Calculated properties

| formula | space group | system | method | remark | result | measured |
|---|---|---|---|---|---|---|
| triclinic Ti$_{7}$GeO$_{16}$ | No. 1 | - | r2SCANh | - | volume per atom 10.5 Å³/atom | - |
| monoclinic PdGa$_{8}$Ge$_{3}$Br$_{32}$ | No. 12 | - | rev-vdW-DF2 | - | max. atomic moment 1.03 μ_B; saturation magnetisation μ_0M_s 0.02 T | - |
| monoclinic Cs$_{4}$ZrTe$_{4}$ | No. 15 | - | r2SCAN+rVV10 | - | shear modulus 4 GPa; Young's modulus E 10 GPa | - |
| spinel ZnGa2O4 | Fd-3m | (100) surface | HSE06, as a correction to r2SCAN | - | electron affinity χ calculated with HSE06 3.17 eV; IP_HSE06 7.57 eV | - |
| MgV2Ru3 | P4/mmm | - | r2SCAN+rVV10 | - | elongation of the equilibrium crystal shape 1; Wulff shape flatness 1.31; percentage area of the main crystallographic form in the equilibrium habit 25 %; area-averaged γ of the equilibrium crystal shape (ECS) 2.75 J/m^2; formation energy at a particle size of 5 nm -0.047 eV atom⁻¹; particle sphericity from the Wulff construction 0.95 | - |
| orthorhombic Ta$_{4}$CoC$_{2}$ | No. 63 | - | r²SCAN | - | volume per atom 13.2 Å³/atom | - |
| BaLaPd2Sb2 | P-3m1 | - | GGA-PBEsol | - | volume per atom 26.9 Å³/atom | - |
| trigonal RbPr$_{2}$Te$_{3}$ | No. 164 | - | r2SCAN+rVV10 | - | elongation of the equilibrium crystal shape 1; Wulff shape flatness 1.12; percentage area of the main crystallographic form in the equilibrium habit 74 %; area-averaged γ of the equilibrium crystal shape (ECS) 0.45 J/m^2; formation energy at a particle size of 5 nm -1.535 eV atom⁻¹; particle sphericity from the Wulff construction 0.85 | - |
| Sb8Te9 | R-3m | (10-11) surface | r²SCAN | perhaps lowered by a distortion | surface energy 0.27 J/m^2 | - |
| tetragonal MgHfN$_{2}$ | No. 141 | Ga atom occupying a Hf lattice site ($\mathrm{Ga_{Hf}}$) | a hydrogen-like model (on r2SCAN's band mass) | a hydrogen-like estimate | acceptor ionisation energy (E$_{A}$ − E$_{V}$) 0.00 eV; deepest defect energy level (above the VBM or below the CBM, whichever is closer) 0.00 eV | - |
| BaMnAsF | P4/nmm | - | HSE | - | computed E$_{g}$^dir 1.85 eV | - |
| cubic La$_{2}$Rh$_{6}$B | No. 225 | - | r²SCAN | - | volume per atom 16.2 Å³/atom | - |
| monoclinic CaLaCrMoO$_{6}$ | No. 7 | - | r²SCAN | - | shear modulus 82 GPa; Young's modulus E 214 GPa | - |
| orthorhombic CaIrIn$_{2}$ | No. 63 | - | r²SCAN | - | E$_{form}$ -0.56 eV atom⁻¹ | - |
| Ca13Ir2 | P-1 | - | r²SCAN | - | compression modulus 19 GPa | - |
| triclinic Na$_{3}$SnO$_{3}$(NH$_{2}$) | No. 2 | - | evGW0 | - | computed band gap E$_{g}$ 5.45 eV | - |
| hexagonal BaNbS$_{3}$ | No. 194 | (21$\bar{3}$0)-oriented surface | r2SCAN+rVV10 | - | surface energy 0.49 J/m^2 | - |
| BaGe7P12 | R-3 | - | HSE | - | computed band gap E$_{g}$ 1.65 eV | band gap 1.6 eV (powder, diffuse reflectance) |
| orthorhombic Pr$_{2}$Pt$_{3}$ | No. 64 | - | r²SCAN | - | shear modulus 35 GPa; Young's modulus E 97 GPa | - |
| TiMn2GaC2 | P63/mmc | - | r²SCAN | - | mass per unit volume 6.34 g/cm^3; energy above the lowest-energy combination of other phases -1 meV atom⁻¹; cohesion energy 5.31 eV atom⁻¹; density of states at the Fermi level 0.40 per eV per atom | - |
| Cd2GeSiP4 | I-4 | interstitial N | r2SCAN, against HSE06's band edges | - | donor CTL below the CB minimum 1.71 eV; acceptor ionisation energy (E$_{A}$ − E$_{V}$) 1.03 eV; deepest defect energy level (above the VBM or below the CBM, whichever is closer) 1.03 eV | - |
| Zr3Tc2Tl | P-3m1 | (0001) surface, slab: large | r²SCAN | - | meta-GGA (r2SCAN) adsorption energy for *F -1.877 eV | - |
| orthorhombic Al$_{4}$SnO$_{7}$ | No. 31 | Na atom occupying a Sn lattice site ($\mathrm{Na_{Sn}}$) | the study of a defect (r2SCAN, against HSE06's band edges, with one trapped carrier's self-interaction removed) | - | energy of formation of the defect with the Fermi energy at the gap centre, in the growth limit that favours it 0.51 eV | - |
| tetragonal RbInTe$_{2}$ | No. 140 | (110)-oriented surface | r²SCAN | may be polar | surface energy 0.60 J/m^2 | - |